DFT results

## ordered Sc$_{0.5}$Al$_{0.5}$N (P3m1, trigonal)
r²SCANh results
calculated smallest direct gap: 3.936 eV

## GeSi3 (R3m), -1.5% biaxial strain in the (0001) plane
PBEsol results
calculated smallest direct gap: 1.276 eV

## ordered Hf$_{0.5}$Zr$_{0.5}$S$_2$, ultrathin sheet, +0.75% biaxial strain in its plane
LAK results
calculated smallest direct gap: 1.796 eV

## Mg$_2$PCl (R3m, rhombohedral)
HSE06@PBE results
calculated smallest direct gap: 1.064 eV

## Rb2PtS2 (Immm), -1.5% biaxial strain in the (001) plane
optB88-vdW results
calculated smallest direct gap: 1.849 eV

## ordered AlP$_{0.5}$As$_{0.5}$ (P3m1, trigonal)
HSE06 results
calculated smallest direct gap: 2.986 eV

## SnO (stannous oxide), ultrathin sheet
HSE06@PBE results
calculated smallest direct gap: 3.602 eV

## SnSi (F-43m)
HSE06@PBE results
calculated smallest direct gap: 1.327 eV

## CuScF$_2$Cl$_2$ (P4mm, tetragonal)
LDA results
remark: doubtful: the gap is so narrow that the bands may be crossed or inverted
calculated smallest direct gap: 0.613 eV

## HfSiC$_2$ (P6$_3$mc, hexagonal)
GW (G₀W₀@PBEsol) results
calculated smallest direct gap: 1.495 eV

## La2TiO5 (Pnma), -3% uniaxial strain along [100]
MS2 results
calculated smallest direct gap: 3.893 eV

## ordered ZnS$_{0.5}$Se$_{0.5}$ (P-4m2, tetragonal), +2.4% biaxial strain in the (110) plane
GW (G₀W₀@PBEsol) results
calculated smallest direct gap: 2.172 eV

## Sc3In2N5 (I4/mmm), -2% biaxial strain in the (001) plane
PBE results
calculated smallest direct gap: 0.362 eV

## CdZn$_4$S$_4$Se (R3m, rhombohedral), -2.4% uniaxial strain along [11-20]
PBEsol results
calculated smallest direct gap: 1.274 eV

## Si$_2$GeO$_6$ (C2, monoclinic)
PBE results
calculated smallest direct gap: 4.748 eV

## Al4TeSeS2 (P3m1), +1.5% biaxial strain in the (0001) plane, other dimensions held
GW (G₀W₀@PBE) results
calculated smallest direct gap: 2.336 eV

## Ca$_2$ZrSnO$_6$ (P4/mmm, tetragonal)
PBE results
calculated smallest direct gap: 3.244 eV

## Cs2NaScCl6 (P4/mmm), at 8 GPa
LDA results
calculated smallest direct gap: 3.079 eV

## HfSn$_3$O$_8$ (Pmmm, orthorhombic), at 6 GPa
r2SCAN results
calculated smallest direct gap: 1.816 eV

## wurtzite BeO (P63mc)
GW (G₀W₀@PBE) results
calculated smallest direct gap: 10.32 eV
observed: band gap 10.6 eV (wurtzite)

## Cs$_2$RbGe$_3$I$_9$ (P-3m1, trigonal)
HSE06@PBE results
calculated smallest direct gap: 1.011 eV

## Cs$_2$PbSnBr$_6$ (P4/m, tetragonal), at 4 GPa
HSEsol results
calculated smallest direct gap: 0.687 eV

## ordered Mg$_{0.5}$Cd$_{0.5}$Te (P3m1, trigonal)
PBEsol results
calculated smallest direct gap: 1.166 eV

## KScO2 (R-3m)
PBE results
calculated smallest direct gap: 4.158 eV

## Sb$_3$GaSe$_2$Te$_4$, ultrathin sheet
HSE06@PBE results
calculated smallest direct gap: 0.940 eV

## NaMgBO$_3$ (C2/c, monoclinic)
HSE06@PBE results
calculated smallest direct gap: 5.715 eV

## In$_2$Ga$_3$Al$_3$N$_8$ (Pm, monoclinic), +0.5% biaxial strain in the (100) plane
PBE0@PBE results
calculated smallest direct gap: 3.311 eV

## Ta$_3$VO$_{10}$ (Pm, monoclinic), at 8 GPa
HSE06 results
calculated smallest direct gap: 2.546 eV

## CO$_2$ (carbon dioxide) (P6$_2$22, hexagonal)
HSE06@PBE results
calculated smallest direct gap: 8.777 eV

## GaAl$_2$P$_3$ (P3m1, trigonal), on the lattice of GaAl2As3
GW (G₀W₀@PBE) results
calculated smallest direct gap: 2.229 eV

## HfO2 (P42/nmc), -0.8% uniaxial strain along [100]
B3LYP results
calculated smallest direct gap: 6.690 eV
observed: unstrained HfO2 (monoclinic, P21/c): smallest direct gap 5.61 eV (powder, 300 K, diffuse reflectance)

## W2MoSi6 (C222), +1% biaxial strain in the (001) plane
HSE06 results
calculated smallest direct gap: 0.860 eV